Calculated properties

Crystal & Symmetry & Functional & Remark & Result & measured \\
\hline
Cs$_{2}$PtH$_{2}$ & P6$_{3}$/mmc & HSEsol & - & computed direct gap E$_{g}$^dir 2.97 eV; density ρ 6.20 g/cm³ & - \\
TaON & Pnma & DFT-HSE06 & - & computed direct gap E$_{g}$^dir 1.04 eV & TaON (C2/m): smallest direct gap 2.59 eV (powder, optical) \\
LiLaTe$_{2}$ & R$\bar{3}$m & DFT-HSE06 & - & computed direct gap E$_{g}$^dir 2.62 eV & - \\
KSmS2 & R-3m & DFT-HSE06 & 4f levels left out & computed direct gap E$_{g}$^dir 3.71 eV & - \\
BeAl$_{2}$S$_{4}$ & Pmn2$_{1}$ & DFT-r2SCAN & - & computed direct gap E$_{g}$^dir 4.05 eV & - \\
beta-Cu$_{2}$HgI$_{4}$ & - & HSEsol & - & computed direct gap E$_{g}$^dir 1.88 eV; density ρ 6.17 g/cm³; decomposition energy (negative if stable) -4 meV per atom & density 6.116 g/cm³ (tetragonal (red)); Cu2HgI4 (I-42m): band gap 1.96 eV (film, optical measurement) \\
TmGaO$_{3}$ & P6$_{3}$/mmc & DFT-HSE06 & 4f levels left out & computed direct gap E$_{g}$^dir 4.85 eV & - \\
NaAgBi$_{2}$Te$_{4}$ & P2/m & DFT-HSE06 & - & computed direct gap E$_{g}$^dir 1.37 eV & - \\